{"formula": "SrZn5", "sg": "Pnma", "xc": "r²SCAN", "E_f [eV per atom]": -0.26}
{"formula": "Cu2MgGeSe4", "sg": "I-42m", "xc": "r2SCAN+rVV10", "bulk modulus B0 [GPa]": 66}
{"formula": "zirconium pentatelluride", "sg": "Cmcm", "xc": "r2SCAN, intrinsic part, bands filled at 300 K", "r2SCAN spin Hall conductivity with spin polarization parallel to the spin current [ħ/e S/cm]": 208, "σSH (r2SCAN) [ħ/e S/cm]": 125}
{"formula": "Mg3Fe8Al", "sg": "P3m1", "xc": "r²SCAN", "net magnetic moment μ [μB per atom]": 1.63}
{"formula": "Mg4MnTe4Se", "sg": "I-4", "xc": "r2SCAN+rVV10", "bulk modulus B0 [GPa]": 42}
{"formula": "NaCl-type neodymium monoselenide", "xc": "r2SCAN+rVV10", "atomic volume [Å³/atom]": 26.4, "measured": "volume 25.40 Å³/atom (diffraction)"}
{"formula": "Hf3AlC2 MAX phase", "case": "wavelength: 580, thickness: 10", "xc": "r²SCAN", "minimum plasma energy over polarizations [eV]": 1.89, "median-to-maximum ratio of the plasma frequencies along the three principal axes": 1, "R(580 nm) [%]": 46, "plasmonic quality factor −ε1/ε2 at 580 nm": 0.00, "CIELAB lightness": 73, "a*": 0.00}
{"formula": "Sb4S3", "sg": "Pnma", "xc": "r2SCAN+D4", "calculated band gap Eg [eV]": 1.71}
{"formula": "Y4CoCu3", "sg": "Pmm2", "xc": "r²SCAN", "atomic volume [Å³/atom]": 21.2}
{"formula": "brownmillerite Sr2In2O5", "sg": "Ima2", "xc": "r²SCAN", "lattice thermal conductivity along the most conductive direction at 300 K (BTE, r2SCAN) [W m⁻¹ K⁻¹]": 2.61}
{"formula": "Ba2PbBiO6", "sg": "C2/m", "case": "start: PBEsol", "xc": "G₀W₀@PBEsol", "G0W0 quasiparticle weight at the Fermi level (PBEsol starting point)": 0.655, "band narrowing at EF from PBEsol to G0W0 [%]": -19, "G0W0 occupied bandwidth (PBEsol starting point) [eV]": 9.01}
{"formula": "Fe3Ir4", "sg": "I4/mmm", "case": "(107) surface", "xc": "r²SCAN", "E_vac − EF [eV]": 5.11}
{"formula": "NiTeO4", "sg": "P2_1/c", "xc": "r2SCAN+U with the gap of HSE06, with independent particles", "imaginary part of the film's refractive index at 248 nm": 0.51, "248 nm refractive index (RI) of the film": 2.30}
{"formula": "Ni3PdSi4", "sg": "P21/m", "xc": "r²SCAN", "density ρ [g/cc]": 6.48, "E_hull (compound itself excluded from the hull) [meV atom⁻¹]": 31, "atomization energy per atom [eV per atom]": 5.04, "Fermi-level density of states [per eV per atom]": 0.27}
{"formula": "ordered Hf0.5Zr0.5Mo2", "sg": "F-43m", "xc": "r²SCAN", "atomic volume [Å³/atom]": 18.1}
{"formula": "Mn7PtN2", "sg": "P4/mmm", "xc": "r²SCAN", "remark": "the magnetic order is undecided", "net magnetic moment μ [μB per atom]": 0.00}
{"formula": "Ca2PdZn2", "sg": "Immm", "xc": "r²SCAN", "atomic volume [Å³/atom]": 21.8}
{"formula": "Ba2ZnN2", "sg": "I4/mmm", "xc": "the Bethe-Salpeter equation for an X-ray absorption spectrum (on r2SCAN's bands)", "BSE absorption cross-section at the first N K-edge peak [Mb]": 1.77}
{"formula": "scandium digermanide", "sg": "Cmcm", "case": "(130) face", "xc": "LDA", "E_vac − EF [eV]": 4.27}
{"formula": "ScRhH3", "sg": "Pm-3m", "xc": "r²SCAN", "net magnetic moment μ [μB per atom]": 0.00}
{"formula": "FeTaSe3", "sg": "P21/m", "xc": "r2SCAN+rVV10", "E_exf per unit area [meV/Å²]": 20.6}
{"formula": "Ruddlesden-Popper Sr3Fe2O6", "sg": "I4/mmm", "xc": "r2SCAN+U", "remark": "without scattering by spins", "κph,a (600 K, r2SCAN+U BTE) [W m⁻¹ K⁻¹]": 2.92, "lattice thermal conductivity along the b axis at 600 K (BTE, r2SCAN+U) [W m⁻¹ K⁻¹]": 2.92, "κph ∥ c (600 K, BTE, r2SCAN with Hubbard U) [W m⁻¹ K⁻¹]": 2.24, "phonon thermal conductivity κph in the direction where it is highest, from the Boltzmann equation with r2SCAN+U at 600 K [W m⁻¹ K⁻¹]": 2.92, "average κL at 600 K without isotope scattering (r2SCAN+U, phonon BTE) [W m⁻¹ K⁻¹]": 2.69}
{"formula": "Li3Co3Ge6O16", "sg": "P2_1", "xc": "HSE06, on the structure from r2SCAN+U", "high-frequency dielectric constant ε∞": 4.04}
{"formula": "Ca2BiO4", "sg": "Pbam", "case": "(130) face", "xc": "r²SCAN", "VBM depth below vacuum [eV]": 4.68}